formula & space group & case & experimental value & functional & remark & result \\
\hline
TiVS4 & C2/m & - & - & r2SCAN+rVV10 & - & density 3.41 g/cm³; energy above competing phases 34 meV/atom; cohesive energy 4.95 eV/atom; states at Fermi level 0.30 per eV per atom \\
BaYS2 & R-3m & - & - & DFT-r2SCAN & - & volume 26 Å³ per atom \\
Ba2UO5 & Pnma & - & - & DFT-r2SCAN & - & volume 18 Å³ per atom \\
LaThRu2(100) surface & Pm-3m & - & - & r2SCAN+rVV10 & - & surface energy 1.3 J/m² \\
LuHfCu4 & P4/mmm & - & - & a learned potential, on a structure that the potential relaxed and DFT didn't & - & volume by a learned potential, on a structure that it relaxed and DFT didn't 15.65 Å³ per atom; formation energy by a learned potential, on a structure that it relaxed and DFT didn't -0.157 eV per atom; energy above rivals by a learned potential, on a structure that it relaxed and DFT didn't 41 meV per atom \\
Sn in Si(001) at −2.3% strain under Sb at Δμ = −0.02 eV & - & - & - & our DFT code (r2SCAN) & - & surface energy 0.340 J/m²; clearing potential -1.01 eV; distance to a phase boundary 0.99 eV; segregation energy -0.344 eV \\
CsTl4Cl5 & P4/m & - & - & r2SCAN+rVV10 & - & theoretical band gap 3.2 eV \\
Sc2Ir3Si5 & C2/c & - & - & DFT-r2SCAN & - & density 8.57 g/cm³; energy above competing phases 21 meV/atom; cohesive energy 6.20 eV/atom; states at Fermi level 0.27 per eV per atom \\
Heusler Rh2MnGe(110) surface & - & - & - & learned potential, on a structure that it relaxed and DFT didn't & - & adsorption energy of C by a learned potential, on a structure that it relaxed and DFT didn't 2.62 eV; adsorption energy of CH3 by a learned potential, on a structure that it relaxed and DFT didn't 0.61 eV; adsorption energy of C less that of CH3 by a learned potential, on a structure that it relaxed and DFT didn't 2.00 eV \\
Li2MgGeO4 & P21/c & - & - & DFT-r2SCAN & - & formation energy -2.4 eV per atom \\
Ba2Ca2Al3Si3 & Amm2 & - & - & DFT-PBE & - & magnetic moment 0.0 μB per atom \\
ReCo3Si4 & R3 & - & - & DFT-r2SCAN & - & largest atomic moment 0.76 μB; magnetisation 0.25 T; size of the spin polarisation at Fermi level 68 %; lead of parallel spins over the best other order 9 meV per magnetic atom \\
BaAcAl6 & P4/nmm & - & - & DFT-r2SCAN & - & density 4.41 g/cm³; energy above competing phases 36 meV/atom; cohesive energy 3.70 eV/atom; states at Fermi level 0.31 per eV per atom \\
TlBiOF2 & P4/nmm & - & - & vdW-DF-cx & - & density 8.64 g/cm³; energy above competing phases 26 meV/atom \\
LiLaS2 & R-3m & - & - & r2SCAN+rVV10 & - & magnetic moment 0.0 μB per atom \\
ThAuSi & P-6m2 & - & volume = 21.81 Å³/atom (diffraction) & DFT-r2SCAN & - & volume 22 Å³ per atom \\
Nd2RhGe6 & Amm2 & - & - & DFT-r2SCAN & - & volume 21 Å³ per atom \\
TlZnF3 & Pm-3m & - & - & r2SCAN+U, scaled to measurement & - & energy of Mn²⁺'s emission from r2SCAN+U 2.18 eV \\
surface of HO–Si(NH)–CH2–Si–OH dimers strained by +0.5% & - & - & - & VASP (PBE, initial state) & - & Si 2p shift of the left atom 0.49 eV; Si 2p shift of the right atom 0.39 eV \\
YPtIn & P-62m & - & - & DFT-r2SCAN & - & magnetic moment 0.0 μB per atom \\
BaHo2BeO5 & P4/mbm & - & - & DFT-HSE06 & 4f levels left out & theoretical least direct gap 4.43 eV \\
β-Ga2O3 & C2/m & - & density = 5.88 g/cm³ (beta), cohesive energy = 4.94 eV per atom (heats of formation) & r2SCAN+rVV10 & - & density 5.98 g/cm³; energy above competing phases -367 meV/atom; cohesive energy 5.07 eV/atom \\
KNb2Se4(0001) surface & P-3m1 & - & - & DFT-r2SCAN & - & work function 5.6 eV \\
BaCdOS & P63mc & - & - & DFT-r2SCAN & - & magnetic moment 0.0 μB per atom \\
ZrSiTe & I4/mmm & - & - & r2SCAN+rVV10 & - & formation energy -0.8 eV per atom \\
Nd2MgTiO6(121) surface & P21/m & - & - & DFT-r2SCAN & - & surface energy 1.4 J/m² \\
cation-initiated In4P3As on InAs under +0.5% strain & - & - & - & VASP (PBE) & positive if it keeps its carrier in the second material & valence band offset 0.139 eV; conduction band offset 0.355 eV \\
InP: InP with 3 P removed, in charge state +1, structure 6d76cd & - & - & - & our DFT code (PBEsol) & - & energy from the start -0.32 eV \\
La3Mg2Sb3O14 & R-3m & - & - & DFT-r2SCAN & - & volume 13 Å³ per atom \\
LaYCoRu3 & P-3m1 & without spin polarization & - & DFT-PBE & - & formation energy -0.2 eV per atom \\
fourfold vacancy in HfO2 at Δμ(O) = −4.33 eV & - & - & - & VASP (HSE06 single points, Freysoldt) & - & relaxation energy of the first electron 1.39 eV; binding energy 0.000 eV \\
3C-SiC:NV⁻ with one back C at an applied strain of (−1.3, −2, 0)% & - & - & - & r2SCAN hyperfine tensor & - & dipolar coupling b of ¹³C at C1 31.8 MHz \\